Computed values

As measured, unstrained GeO2 (P3121) has a highest zone-centre phonon of 960 cm⁻¹ (Raman). When alpha-quartz GeO2 (space group P3121) (+6.75% shear strain between [1-100] and [11-20]) is calculated with r2SCAN meta-GGA (remark: without LO-TO splitting), the top optical phonon is 946 cm⁻¹. We ran PET-OMAD-S+D3(BJ) (machine-learned potential) on ordered Mg₀.₂Cd₀.₈Se (space group I4̄) (remark: without LO-TO splitting) and found that its top optical phonon is 288 cm⁻¹.